First-principles data

* hexagonal B2Ta, (10-10) biaxial strain, ε = +1.2%: HSE volume 9.2 Å³/atom; vs experiment: unstrained B2Ta (P6/mmm): volume = 8.98 Å³/atom (diffraction)
* monoclinic Al2As3GaInSb (Cm): r²SCAN volume 25.7 Å³/atom